We ran PBEsol on rhombohedral ordered Zr<sub>0.5</sub>Hf<sub>0.5</sub>O<sub>2</sub> (R-3m) (at the lattice parameters of ZrTiO<sub>4</sub>) (remark: without LO-TO splitting) and found that its maximum zone-center phonon frequency (no LO-TO splitting) is 654 cm-1. When orthorhombic Sc<sub>3</sub>TaO<sub>7</sub> (C222<sub>1</sub>) is calculated with MACE-MPA-0 (machine-learned potential) (remark: without LO-TO splitting), the maximum zone-center phonon frequency (no LO-TO splitting) is 921 cm-1. We ran rigid-ion Morse (force field) on akimotoite (MgSiO3) (R-3) (+2% uniaxial strain along [0001], other dimensions held) (remark: without LO-TO splitting) and found that its maximum zone-center phonon frequency (no LO-TO splitting) is 898 cm-1. In experiments on unstrained MgSiO3 (R-3), the highest zone-centre phonon is 802 cm⁻¹ (powder, 293 K, Raman spectroscopy). We ran GFN1-xTB (tight binding) on tetragonal PtS (P4<sub>2</sub>/mmc) ((001) plane strained biaxially by +1.5%) (remark: doubtful: it relaxed to a cell whose proportions differ from the given one's by over 8%; without LO-TO splitting) and found that its maximum zone-center phonon frequency (no LO-TO splitting) is 375 cm-1.